Computed values

Calculations on Zn2Cd3Se3Te2 (R3m, No. 160) with DFT-r2SCAN yield a mean atomic volume of 23.3 A^3/atom.
With DFT (LDA), we obtain for Fe2VScC (P4/mmm, No. 123) a mean atomic volume of 11.2 A^3/atom.
In experiments on Cl (Cmce), the volume is 28.35 Å³/atom (100 K, diffraction). With DFT (LDA), we obtain for Cl (Cmce, No. 64) a mean atomic volume of 21.5 A^3/atom.
Calculations on Al2CoV3B (Fd-3m, No. 227) with DFT-PBE yield a mean atomic volume of 12.3 A^3/atom.